DFT results

[r2SCAN+U+rVV10] K3Mo2Cl9 (R3): volume per atom = 26.3 Å^3/atom; vs experimental value: K3Mo2Cl9 (P63/m): volume 25.91 Å³/atom (diffraction)
[DFT (r2SCAN)] YPtP (P-6m2): volume per atom = 19.0 Å^3/atom